Benchmark for ScCo2Sn (Fm-3m)

Lattice constant a: calculated: DFT-PBEsol 6.119 Å; DFT-r2SCAN 6.179 Å | lab: 6.188 Å (diffraction); 6.19 Å (298 K)
Volume: calculated: MACE-MPA-0 (machine-learned potential) 14.85 Å³/atom; DFT (LDA) 13.83 Å³/atom; OFR2 14.42 Å³/atom; vdW-DF-C09 14.4 Å³/atom; PET-OMat-S (machine-learned potential) 14.97 Å³/atom; DFT-r2SCAN 15.03 Å³/atom; DFT-PBEsol 14.31 Å³/atom; DFT-PBE 14.96 Å³/atom; optB86b-vdW 14.59 Å³/atom; MS1 14.96 Å³/atom; r²SCAN+rVV10 14.58 Å³/atom | lab: 14.81 Å³/atom (diffraction)
Net moment: calculated: vdW-DF-C09 0.241 μB/atom; DFT-r2SCAN 0 μB/atom; HSE03 0.743 μB/atom; DFT-PBE 0.263 μB/atom; DFT (LDA) 0.253 μB/atom; DFT-PBEsol 0.259 μB/atom; PBEsol+SOC 0.26 μB/atom; MS2 0.279 μB/atom; r²SCAN+rVV10 0.287 μB/atom; HISS 0.81 μB/atom; OFR2 0.264 μB/atom; optB86b-vdW 0.259 μB/atom; LDA (VWN) 0.257 μB/atom; DFT-HSE06 0.749 μB/atom | lab: 0.255 μB (saturation moment per atom, at 4.2 or 5 K)